BaMgPH (No. 186) ((0001) in-plane biaxial strain of -2%) was studied in r²SCAN+D3(BJ), where its calculated minimum direct band gap equals 1.815 eV.

Within DD-PBE0+SOC, Sr2SnO4 (P21/m) (at 4 GPa) is found to have a calculated minimum direct band gap of 5.473 eV. Measurements on Sr2SnO4 (Cmce) at ambient pressure find an optical gap of 4.6 eV (roughly, at an unstated temperature, by optical absorption).

Within WC, CsHgF (No. 129) is found to have a calculated minimum direct band gap of 1.934 eV.

wurtzite zinc sulphide (uniaxially strained by +2.4% along [11$\bar{2}$0], zero transverse strain) was studied in M06-SX, where its calculated minimum direct band gap equals 3.436 eV. In experiments on unstrained ZnS (2H, P63mc), the band gap is 3.91 eV (2 K, gap at Gamma).

BaIn$_{2}$P$_{2}$ (No. 194) was studied in GW (G0W0 from r²SCAN), where its calculated minimum direct band gap equals 0.726 eV.

Within HSE06+D3(BJ), Te2Se (R3m) (-2.4% biaxial strain in the (0001) plane) is found to have a calculated minimum direct band gap of 1.079 eV.

AgCuCdSnS4 (I-4) was studied in HISS+SOC, where its calculated minimum direct band gap equals 1.579 eV.

CsTlTiF$_{6}$ (No. 149) (constrained to the CsTlZrF$_{6}$ lattice) was studied in B3PW91, where its calculated minimum direct band gap equals 6.015 eV.

Within MS1, ScCuSSe (P3m1) (on the lattice of LuCuSSe) is found to have a calculated minimum direct band gap of 1.550 eV.

Within LDA, chalcopyrite magnesium silicon arsenide ((110) in-plane biaxial strain of -2%) is found to have a calculated minimum direct band gap of 0.881 eV. When unstrained MgSiAs2 (I-42d) is measured, the optical gap is 1.83 eV (at an unstated temperature).

Ba3PtO4 (I4/mmm) (-0.5% biaxial strain in the (001) plane) was studied in HSE, where its calculated minimum direct band gap equals 2.987 eV, its elastic strain energy equals 0.901 meV/atom and its mean in-plane stress σ$_{∥}$ (positive = tensile) equals -1.610 GPa.

Within HISS+SOC, MoSSe (No. 156) is found to have a calculated minimum direct band gap of 1.300 eV.

zinc metagermanate (ZnGeO$_{3}$) (No. 2) (constrained to the ZnTiO$_{3}$ lattice) was studied in HISS, where its calculated minimum direct band gap equals 5.064 eV.

Within HISS, ordered Sr$_{2}$AuAs$_{0.5}$P$_{0.5}$ (No. 10) (constrained to the Ba$_{4}$Au$_{2}$AsP lattice) is found to have a calculated minimum direct band gap of 1.300 eV.

Within HSE, Sr4YSc7O16 (Pm) (at 8 GPa) is found to have a calculated minimum direct band gap of 5.178 eV.

ordered Mg$_{0.2}$Cd$_{0.8}$S (No. 82) was studied in TASK, where its calculated minimum direct band gap equals 3.098 eV.

Within HSE, LaScCu2O4 (lanthanum scandium copper oxide) (P-3m1) is found to have a calculated minimum direct band gap of 3.679 eV.

potassium hexafluoroarsenate (KAsF$_{6}$) (No. 148) was studied in HSE06@PBE, where its calculated minimum direct band gap equals 7.806 eV.

Within DD-RSH-CAM+SOC, Cu$_{2}$CdTiS$_{4}$ (No. 121) is found to have a calculated minimum direct band gap of 2.413 eV.

shcherbinaite (vanadium(V) oxide) (biaxially strained by +3% in the (100) plane, cell otherwise fixed) was studied in r²SCANh, where its calculated minimum direct band gap equals 3.456 eV. Experimentally, unstrained V2O5 (Pmmn) has a smallest direct gap of 2.3 eV (powder, diffuse reflectance).

Within vdW-DF-cx, ordered Zn$_{0.25}$Cd$_{0.75}$S$_{0.25}$Se$_{0.5}$Te$_{0.25}$ (No. 8) is found to have a calculated minimum direct band gap of 0.336 eV.

B$_{2}$Ga$_{2}$Al$_{3}$As$_{7}$ (No. 160) was studied in r²SCAN, where its calculated minimum direct band gap equals 0.491 eV.

Within sX-LDA, B$_{3}$PAsSb (No. 156) (at 4 GPa) is found to have a calculated minimum direct band gap of 2.256 eV.

ordered Mg$_{0.75}$Zn$_{0.25}$O (No. 12) ((010) in-plane biaxial strain of -0.8%) was studied in PBEsol+D3(BJ), where its calculated minimum direct band gap equals 3.756 eV.